We ran HSE06 hybrid DFT on Mg₃S₂Se (R3m, rhombohedral) and found that its computed smallest direct gap is 3.809 eV.

We ran TASK on HIOSr (C2/m, monoclinic) and found that its computed smallest direct gap is 6.698 eV.

We ran HSE06 hybrid DFT on Ag₇F₃₁Zr₆ (R3̄, rhombohedral) (under uniaxial strain of +1% in the [112̄0] direction, other dimensions fixed) and found that its computed smallest direct gap is 4.931 eV, its energy relative to the unstrained cell is 0.520 meV/atom and its uniaxial stress, positive in tension is 1.255 GPa.

We ran B3LYP on C₄H₁₆Cl₆N₂Pt (Immm, orthorhombic) (uniaxial strain ∥ [100]: -2.4%) and found that its computed smallest direct gap is 3.881 eV.

When wolframite-type InO₄V (ε_biax = +2.4% in the (001) plane, all other strains zero) is calculated with HLE17, the computed smallest direct gap is 1.606 eV.

We ran HSE06 hybrid DFT on CdK₂SiTe₄ (I4̄2m, tetragonal) ((110) in-plane biaxial strain of +1%) and found that its computed smallest direct gap is 1.951 eV, its energy relative to the unstrained cell is 0.877 meV/atom and its mean in-plane stress, positive in tension is 0.409 GPa.

We ran HSE06@PBE on BaO₆SrZr₂ (P4/mmm, tetragonal) and found that its computed smallest direct gap is 5.171 eV.

Experimentally, unstrained CuO2Sc (3-layer polytype, R-3m) has an optical gap of 3.88 eV (powder, UV-vis absorption spectra). When delafossite CuO₂Sc (R3̄m, rhombohedral) ((112̄0) in-plane biaxial strain of +1.5%) is calculated with HSE06 hybrid DFT, the computed smallest direct gap is 3.724 eV, the energy relative to the unstrained cell is 5.553 meV/atom and the mean in-plane stress, positive in tension is 4.871 GPa.

When tetragonal Bi₄O₁₂Ti₃ is calculated with HSE06+D3(BJ), the computed smallest direct gap is 3.834 eV.

We ran HISS on C₁₈H₁₀Br₂N₂ (P2₁/c, monoclinic) and found that its computed smallest direct gap is 3.268 eV and its hole mass (harmonic mean over directions) is 2.807 m_e.

Experimentally, HfS3 (monoclinic ZrSe3-type, P21/m) has a smallest direct gap of 2.3 eV (nanostructure, UV-vis-NIR absorption). We ran rev-vdW-DF2 on HfS₃ (P2₁/m, monoclinic) (under uniaxial strain of +1% in the [010] direction, other dimensions fixed) and found that its computed smallest direct gap is 1.235 eV.

When FH₅Rb₂Sn (I4mm, tetragonal) (uniaxial strain ∥ [100]: +1.5%) is calculated with DFT-LDA, the computed smallest direct gap is 1.782 eV.

We ran HSE06+D3(BJ) on C₁₀H₈N₃O₆V (C2, monoclinic) and found that its computed smallest direct gap is 4.169 eV.

When MoSeTe (P-3m1) is calculated with HSE06+D3(BJ), the computed smallest direct gap is 0.828 eV.

When ordered Hf₀.₅Ti₀.₅S₂ (C2/m, monoclinic) is calculated with GGA-PBEsol, the computed smallest direct gap is 0.285 eV.

We ran HSE06+D3(BJ) on Pt₂S₅SeTi (P3m1, trigonal) ((0001) in-plane biaxial strain of -1%) and found that its computed smallest direct gap is 0.833 eV.

When NaTaF6 (P42/mcm) is calculated with GGA-PBEsol, the computed smallest direct gap is 6.287 eV.

Experimentally, Se (P3121) has a smallest direct gap of 1.95 eV (at an unstated temperature). When trigonal Se (P3121) is calculated with rev-vdW-DF2, the computed smallest direct gap is 0.513 eV.

Experimentally, CdSe (F-43m) has a band gap of 1.7 eV (zincblende, 300 K). We ran GLLB-SC on zinc blende CdSe (F4̄3m, cubic) and found that its computed smallest direct gap is 1.384 eV.

We ran HSE06+D3 on F₆NO₂P (C2/m, monoclinic) ((001) in-plane biaxial strain of -1%) and found that its computed smallest direct gap is 5.768 eV, its energy relative to the unstrained cell is 1.085 meV/atom and its mean in-plane stress, positive in tension is -0.382 GPa.

We ran TPSSh on antiperovskite OSnSr₃ (Pm3̄m, cubic) ((001) in-plane biaxial strain of -1%) (remark: doubtful: the k-points may have missed a band edge, or a crossing of bands) and found that its computed smallest direct gap is 0.210 eV.

We ran HSE06 hybrid DFT on BeCP₂ (I4̄2d, tetragonal) and found that its computed smallest direct gap is 1.678 eV.

We ran GW (G0W0 from HSE06) on La₂NbO₈Ta (C2, monoclinic) (ε_biax = +1.6% in the (100) plane, all other strains zero) and found that its computed smallest direct gap is 6.147 eV.

We ran GW (G0W0 from r²SCAN) on Al₂LaO₆Sc (P3̄m1, trigonal) and found that its computed smallest direct gap is 6.002 eV and its median energy of the optical transitions is 11.32 eV.

When ZrS2 (P63mc) is calculated with HSE06+D3, the computed smallest direct gap is 2.572 eV and the hole mass (harmonic mean over directions) is 0.834 m_e.

When AgAuO₆Sr₄ (Cmcm, orthorhombic) (P = 20 GPa) is calculated with HSE06 hybrid DFT, the computed smallest direct gap is 2.788 eV.

We ran DSH on Cl₂Ga (Cm, monoclinic) and found that its computed smallest direct gap is 5.800 eV.

When BrITeZr (R3m, rhombohedral) is calculated with rev-vdW-DF2, the computed smallest direct gap is 0.737 eV.

When ordered Mg₀.₂₅Zn₀.₇₅Se (P4̄m2, tetragonal) (in the unit cell of CdZn₃Se₄) is calculated with HSE06 hybrid DFT, the computed smallest direct gap is 2.479 eV.

When OSiSr3 (Pnma) is measured, the band gap is 0.84 eV (powder, diffuse reflectance). We ran HSE06 hybrid DFT on OSiSr₃ (Imma, orthorhombic) and found that its computed smallest direct gap is 0.616 eV.

We ran M08-SO on Hf₂S₁₀Sn₃ (P3̄m1, trigonal) and found that its computed smallest direct gap is 4.600 eV.

We ran HSE06 hybrid DFT on Ba₂S₂Se₂Sn (P2₁/m, monoclinic) and found that its computed smallest direct gap is 2.808 eV.